DFT results

compound & space group & theory & remark & result & experiment \\
\hline
NbO2 & C2 & DFT (r2SCAN) & - & bulk modulus K 149 GPa & NbO2 (distorted rutile (alpha), I41/a): bulk modulus = 236 GPa (single crystal, ultrasonic measurements) \\
Ba₄SnP & P4/mmm, no. 123 & DFT (r2SCAN) & - & G 11.3 GPa; modulus of elasticity 29.5 GPa; transverse contraction ratio 0.31; D_calc 4.48 g/cm^3; modulus of hydrostatic compression 25.5 GPa; universal anisotropy factor A_U 1.5 & - \\
C₁₈H₂₈MnN₆O₂S₂ & P1̄, no. 2 & r2SCAN+rVV10 & - & C11 16.9 GPa; C12 6.1 GPa; C13 6.0 GPa; C22 25.2 GPa; C23 14.6 GPa; C33 27.2 GPa & - \\
Sc₄Pd₂AuZn & R3̄m, no. 166 & DFT (r2SCAN) & - & shortest Sc–Pd bond length 2.78 Å; shortest Sc–Au bond length 2.88 Å; shortest Sc–Zn bond length 2.88 Å & - \\
Nb2IrGa & Pmmm & DFT (r2SCAN) & - & magnitude of the Ga quadrupole coupling constant 25.5 MHz; highest ν_NQR(Ga) 14.7 MHz & - \\
Bi₅Sb₇ & Cm, no. 8 & r2SCAN+rVV10 & - & density of states at the Fermi level 0.016 per eV per atom & - \\
BaMg2Ir2 & I4/mmm & DFT (r2SCAN) & - & heat of formation -0.28 eV/atom & - \\
La₆As₄P & Cmcm, no. 63 & r2SCAN+rVV10 & - & magnetic moment 0.08 μB/atom & - \\
BiInSn₂Te₄ & I4̄m2, no. 119 & r2SCAN+rVV10 & metallic, and in good metals electrons carry most of the heat & B/G 1.91; v_l 3.33 km/s; v_t 1.85 km/s; average speed of sound 2.06 km/s; Debye temperature θ_D 194 K; lower limit of lattice thermal conductivity 0.39 W/mK & - \\
Zr2NbPt9 & P4/mmm & DFT (r2SCAN) & - & volume magnetization μ_0M 0.021 T; spin polarization ratio at the Fermi level 15 % & - \\
Ruddlesden-Popper dicalcium manganate & I4₁/acd, no. 142 & r2SCAN+U & - & G 84.6 GPa; modulus of elasticity 215 GPa; transverse contraction ratio 0.27; D_calc 4.10 g/cm^3; modulus of hydrostatic compression 156 GPa; universal anisotropy factor A_U 0.19 & Ca2MnO4 (K2NiF4 type, I4/mmm): density = 4.067 g/cm³ (powder, 298 K, from measured lattice constants, X-ray density) \\
La₄IrAu₂ & C2/m, no. 12 & DFT (r2SCAN) & - & bulk modulus K 47 GPa & - \\